- 3R-MoSSe, 2D form, 3 layers: HSE06 calculated band-gap energy 0.53 eV; vs expt.: MoSSe (P3m1): optical gap = 1.78 eV (film, 1 layer, 0 K, photoluminescence of the neutral exciton)
- Bi₃SbS₂TeSe₃ (Cm): HSE06@PBE calculated band-gap energy 0.61 eV
- TiGe₃O₈ (Imm2): LDA (remark: doubtful) calculated band-gap energy 1.69 eV
- monoclinic HfO₂(010), 10.4 Å film: HSE06@PBE calculated band-gap energy 3.32 eV; vs expt.: bulk HfO2 (monoclinic, P21/c): band gap = 6.0 eV (approximate)
- Mg₂PbP₂ (P4̄m2): r2SCAN calculated band-gap energy 0.00 eV
- anti-CdCl2-type Cs₂O(112̄0) (R3̄m), 4.1 Å film: HSEsol calculated band-gap energy 1.67 eV; vs expt.: bulk Cs2O (R-3m): band gap = 2.0 eV
- 4H-SnS₂ (P6₃mc), 2D form, 5 layers: LDA calculated band-gap energy 0.88 eV; vs expt.: bulk SnS2 (4-layer polytype, P63mc): band gap = 2.22 eV (optical absorption)
- Zn₂CdHg₃S₃Te₃ (Cm): r2SCANh calculated band-gap energy 0.41 eV